First-principles data

Within DFT-r2SCAN, a nanosheet of BiInSe3 (uniaxial strain of +3.6% in the sheet plane, transverse to the shortest primitive vector) is found to have an ionization energy of 6.13 eV.

Within rev-vdW-DF2, FeVN2Cl2 (space group P-6m2) (+1% uniaxial strain along [1-100]) is found to have an average strain perpendicular to the loading direction of -0.285 %.

cobalt metal (space group Fm-3m, cubic) was studied in DFT-PBE, where its D(E) averaged from about 0.2 eV below to about 0.2 eV above EF equals 1.178 states/eV per atom, its ⟨vF⟩ equals 3.730 10⁵ m/s, its spin polarisation near the Fermi level equals -73.53 %, its polycrystalline shear modulus in the Voigt-Reuss-Hill approximation equals 103.5 GPa, its Hill-averaged Young's modulus equals 267.2 GPa and its elastic modulus C11 equals 296.4 GPa. Experiment gives it a Young's modulus of 199.7 GPa (β (fcc), 298 K) and a C11 of 225 GPa (298 K). Experiment gives Co (ε, hexagonal, P63/mmc) a shear modulus of 76 GPa.

HfSe2 (space group I-42d) was studied in DFT-PBEsol (remark: doubtful: it relaxed to a cell whose proportions differ from the given one's by over 8%), where its B0 equals 15 GPa.

Within DFT-PBEsol, LaTaO4 (space group Cmmm) is found to have a lowest zone-center optical phonon frequency (negative if imaginary) of -150.2 cm^-1 and an ε∞ (isotropic average) of 5.059. Measurements on LaTaO4 (monoclinic P21/c) find an electronic permittivity of 4.63 (ceramic, 300 K, infrared reflectivity fit).

Within DFT-PBEsol, Cs2NaAuCl6 (space group I4/mmm) (-1.2% biaxial strain in the (110) plane) is found to have a me* of 1.59 m_0.

Within DFT (LDA), NiHgO4 (space group Amm2, orthorhombic) is found to have a magnetization M of 0.00 μ_B/atom.

Within PBE+rVV10L, a nanosheet of In6TeSSe4 (uniaxial strain of +1.6% in the sheet plane, transverse to the shortest primitive vector) (remark: doubtful) is found to have an electron affinity (EA) of 4.43 eV.

LaFePtGe2 (space group I-4m2, tetragonal) (-3% (001) biaxial strain) was studied in DFT-PBE, where its D(E) averaged from about 0.2 eV below to about 0.2 eV above EF equals 1.112 states/eV per atom, its spin polarisation near the Fermi level equals -37.64 %, its highest spin moment of any atom equals 2.143 μ_B, its elastic strain energy equals 14.54 meV/atom and its half-trace of the in-plane stress tensor (compression negative) equals -3.441 GPa.

Within DFT-HSE06, Sc2In3AlN6 (space group Pm, monoclinic) is found to have a computed energy gap of 2.85 eV.

AgAl5S8 (space group F-43m, cubic) (at 9 GPa) was studied in optB88-vdW, where its computed energy gap equals 1.59 eV.

CoNiSnSi (space group P4mm) (-0.5% biaxial strain in the (001) plane) was studied in PET-OMat-S (machine-learned potential), where its atomic volume equals 14.0 Å³/atom.

Within GW (G0W0@PBEsol), rock-salt MgS (space group Fm-3m) is found to have a computed energy gap of 4.22 eV.

Ti5NiBSi2 (space group Amm2, orthorhombic) was studied in CHGNet 0.3.0 (machine-learned potential), where its atomic volume equals 13.9 Å³/atom.

Within MEAM (force field), beta-carborundum (uniaxial strain ∥ [001]: -1%) (remark: without LO-TO splitting) is found to have a highest Γ-point phonon frequency of 1148 cm^-1. In the lab, unstrained SiC (3C (zinc blende), F-43m) shows a highest zone-centre phonon of 797.5 cm⁻¹ (292 K, FTIR reflectance).

aluminium was studied in DFT (LDA) (remark: doubtful: it includes the strain energy of another functional's geometry), where its energy with respect to the hexagonal close-packed structure equals -37.18 meV/atom.

Within DFT-PBEsol, Cu2CdSn (space group P-6m2) is found to have a D(E) averaged from about 0.2 eV below to about 0.2 eV above EF of 0.470 states/eV per atom and a ⟨vF⟩ of 9.383 10⁵ m/s.

FeTaO2Se2 (space group P2/m, monoclinic) (uniaxial strain ∥ [001]: +0.75%) was studied in AM05, where its D(E) averaged from about 0.4 eV below to about 0.4 eV above EF equals 0.521 states/eV per atom and its highest spin moment of any atom equals 3.128 μ_B.

Within WC, VRuO3 (space group R3c, rhombohedral) is found to have a highest spin moment of any atom of 1.087 μ_B.

In4HfGeSi2O14 (space group Cm, monoclinic) was studied in DFT-r2SCAN, where its me* equals 0.36 m_0.

ZrV4N5 (space group I4/mmm, tetragonal) was studied in DFT (LDA), where its ΔHf equals -1.48 eV per atom.

Within DFT-PBEsol, trigermanium tetranitride (space group P31c, trigonal) (+3% (11-20) biaxial strain) (remark: doubtful) is found to have an elastic strain energy of 22.32 meV/atom.

Within DFT-PBE, LiZr2NiIn (space group Cmmm, orthorhombic) is found to have a ΔHf of -0.23 eV per atom.

Within PW91, LiAg2Sn (space group Pm-3m) (remark: doubtful: it includes the strain energy of another functional's geometry) is found to have a ΔHf of -0.18 eV per atom.

Within DFT-PBE, a nanosheet of FeTaSe4 (uniaxial strain εxx = +2.4%, x ∥ shortest lattice vector) is found to have a cell parameter a of 3.506 angstrom, a b-axis length of 5.627 angstrom, an average nearest-neighbor distance of 2.458 angstrom, a vertical height h between the lowest and highest atoms of 3.337 angstrom, a shortest bond length from Fe to its first coordination sphere of 2.427 angstrom and a first-shell Fe bond distance (max.) of 2.457 angstrom.

MoSeTe (space group P-6m2, hexagonal) was studied in DFT (LDA), where its directionally averaged hole effective mass (harmonic mean) equals 0.793 m_0.

lead zirconate titanate 50/50 (space group I4mm, tetragonal) (+0.75% (001) biaxial strain) was studied in PET-OMat-S (machine-learned potential), where its atomic volume equals 14.1 Å³/atom.

TiWO5 (space group I4mm, tetragonal) was studied in DFT (LDA), where its computed Eg (direct) equals 0.498 eV.

A nanosheet of WMoS4 was studied in HSE03, where its computed energy gap equals 2.22 eV.

Within DFT-PBEsol, Yb (space group P63/mmc) (remark: doubtful: it includes the strain energy of another functional's geometry) is found to have a total energy with respect to the body-centered cubic phase of 9.32 meV/atom.

Ni2SiAs (space group Pmn21, orthorhombic) was studied in DFT-PBE, where its atomic volume equals 13.3 Å³/atom.

romarchite (tin(II) oxide) was studied in LDA (VWN) (remark: doubtful: so small a gap may close between the k-points), where its computed energy gap equals 0.04 eV. Experimentally, it has a band gap of 0.7 eV.